First-principles data

With r2SCAN, we obtain for the 193Ir Mössbauer spectrum of monoclinic Ir3Cu (C2/m, no. 12) a mean isomer shift against Ir metal of 0.21 mm/s.
Calculations on rock-salt praseodymium phosphide with r²SCAN+rVV10 yield a shear modulus of 55.3 GPa, a Young's modulus of 135 GPa, a Poisson ratio of 0.23, a density of 5.44 g/cm³, a hydrostatic bulk modulus of 82.2 GPa and a universal anisotropy index of 0.66. As measured, it has a density of 5.72 g/cm³ and a bulk modulus of 74 GPa (powder, high-pressure synchrotron X-ray diffraction).
With r2SCAN, we obtain for Ba2Ti6O11N2 (Cm) a bulk over shear modulus of 1.96, a longitudinal sound speed of 7.18 km/s, a transverse sound speed of 3.96 km/s, a mean sound speed of 4.41 km/s, a Debye temperature of 561 K and a minimum lattice thermal conductivity of 1.5 W/(m K).
Calculations on MoNi3Pd3 (P63/m) with r2SCAN yield a resistivity times mean free path along worst axis of 25.4 ×10⁻¹⁶ Ω m².
With r²SCAN+U, we obtain for BaSr2Cr2O8 (C2) an electron mass (along a) of 5.8 m_e, an electron mass (along b) of 11 m_e and an electron mass (normal to the ab plane) of 13 m_e.
With r2SCAN, we obtain for Fe3N2 (Pbcm) a states at the Fermi level per eV per atom of its element (Fe 3d) of 0.39 and a states at the Fermi level per eV per atom of its element (N 2p) of 0.059.
Calculations on triclinic NiPdF5 (P-1, no. 2) with r²SCAN+U yield a mean Bader charge (Ni) of 1.51 e, a mean Bader charge (Pd) of 1.62 e and a mean Bader charge (F) of -0.63 e.
Calculations on monoclinic ordered Hf0.5Zr2.5C2 (C2/m, no. 12) with r2SCAN yield a states at the Fermi level per eV per atom of its element (Hf 5d) of 0.21, a states at the Fermi level per eV per atom of its element (Zr 4d) of 0.66 and a states at the Fermi level per eV per atom of its element (C 2p) of 0.097.
Calculations on monoclinic Y2RuGa2 (C2/m, no. 12) with r2SCAN yield an elastic constant (C11) of 99.2 GPa, an elastic constant (C12) of 90.7 GPa, an elastic constant (C13) of 53.9 GPa, an elastic constant (C22) of 127 GPa, an elastic constant (C23) of 59.7 GPa and an elastic constant (C33) of 165 GPa.
Calculations on orthorhombic ZrTaCr (Imma, no. 74) with r2SCAN yield a shear modulus of 43.5 GPa, a Young's modulus of 117 GPa, a Poisson ratio of 0.34, a density of 9.77 g/cm³, a hydrostatic bulk modulus of 121 GPa and a universal anisotropy index of 0.34.
Calculations on trigonal rubidium hexafluoroplatinate(IV) (Rb2PtF6) (P-3m1, no. 164) with HSE06 yield a calculated least direct gap of 4.93 eV, a calculated band gap with spin-orbit coupling of 4.72 eV and a calculated least direct gap with spin-orbit coupling of 4.72 eV.
With r2SCAN, we obtain for VRhAl5 (P4/mmm) a formation energy of -0.50 eV per atom.
With r2SCAN, we obtain for monoclinic K2PbMgO4 (P2/m, no. 10) a formation energy of -1.76 eV per atom.
With r2SCAN, we obtain for Zr4Pt2N (Fd-3m) a mean Bader charge (Zr) of 1.63 e, a mean Bader charge (Pt) of -2.32 e and a mean Bader charge (N) of -1.89 e.
With r2SCAN, we obtain for orthorhombic europium monosilicide (EuSi) (Cmcm, no. 63) a colour CIELAB (L*) of 68, a colour CIELAB (a*) of -4, a colour CIELAB (b*) of 1 and a colour CIELAB (C*) of 4.
With r2SCAN, we obtain for trigonal Sr3Al2TiO9 (P-3m1, no. 164) a mean Bader charge (Sr) of 1.62 e, a mean Bader charge (Al) of 2.60 e, a mean Bader charge (Ti) of 2.33 e and a mean Bader charge (O) of -1.38 e.
Calculations on orthorhombic La4Cu3Ge (Pmm2, no. 25) with r2SCAN yield a states at the Fermi level of 0.83 per eV per atom.
Calculations on orthorhombic C12H12NaO12Y (C2221, no. 20) with r²SCAN+rVV10 yield a mean electron effective mass of 3.50 electron masses.
With r2SCAN, we obtain for orthorhombic VPd5Au2 (Pbam, no. 55) a states at Fermi level with spin-orbit coupling of 0.57 per eV per atom.
With r2SCAN, we obtain for La2Pt4BiSb3 (P-4m2) a formation energy of -0.91 eV per atom.
Calculations on tetragonal Sc2SbTe (P4/mmm, no. 123) with r²SCAN+rVV10 yield an elastic constant (C11) of 125 GPa, an elastic constant (C12) of 69.6 GPa, an elastic constant (C13) of 21.6 GPa, an elastic constant (C33) of 174 GPa, an elastic constant (C44) of 29.1 GPa and an elastic constant (C66) of 75.5 GPa.
Calculations on rhombohedral Ba4Ag3 (R-3m, no. 166) with r2SCAN yield a mean Bader basin volume (Ba) of 34.7 Å³ and a mean Bader basin volume (Ag) of 44.2 Å³.
Calculations on triclinic C10H7Br5O (P-1, no. 2) with r²SCAN+rVV10 yield a mean electron effective mass of 5.30 electron masses.
With HSE06, we obtain for cubic RbTaI6 (F-43m, no. 216) a calculated band gap of 1.58 eV.